Simulation summary

crystal & space group & system & functional & result & experiment \\
\hline
K2CuNbSe4 & Fddd & - & r²SCAN+rVV10 & volume 28.4 Å³/atom & - \\
K2MgP2 & P-421m & - & r²SCAN+rVV10 & net magnetic moment 0.00 μB/atom & - \\
LaCrO3 & Pnma & share: 15 & HSE06 with 15% exact exchange & band gap by HSE06 with 15% exact exchange 3.21 eV & band gap 3.21 eV (powder) \\
elemental gallium-I & - & - & r²SCAN & density 6.03 g/cm³; energy above competing phases 0 meV/atom; cohesive energy 2.84 eV/atom; states at Fermi level 0.16 per eV per atom & density 5.93 g/cm³ (orthorhombic, 298 K), cohesive energy 66 kcal/mol (298 K, heat of sublimation) \\
Cs2CaH2Cl2 & No. 139 & - & HSE06 & formation energy -1.39 eV/atom & - \\
K2FeIO6 & No. 225 & - & HSE06 & formation energy -1.07 eV/atom & - \\
Li10Pd2O7 & No. 119 & - & r²SCAN & formation energy -1.67 eV/atom & - \\
Na4(CO3)F2 & No. 5 & - & DD-r²SCANH & excess of the least direct gap over the band gap by DD-r2SCANH 0.09 eV & - \\
SrBeGe2S6 & No. 1 & - & DD-RSH-CAM with spin-orbit coupling & calculated excess of the least direct gap over the band gap by DD-RSH-CAM 0.13 eV & - \\
orthorhombic LuFeO3 & Pnma & - & r²SCANh & calculated least direct gap 3.11 eV; density 8.53 g/cm³ & optical gap 2.06 eV (taking the gap as direct, at an unstated temperature, from a Tauc plot of absorbance, on a powder), density 8.46 g/cm³ (single crystal, X-ray density, X-ray diffraction) \\
calcium zirconium borate & No. 148 & - & r²SCAN & net magnetic moment 0.00 μB/atom & - \\
Mn3FeGeAs & No. 25 & - & r²SCAN & volume 14.8 Å³/atom & - \\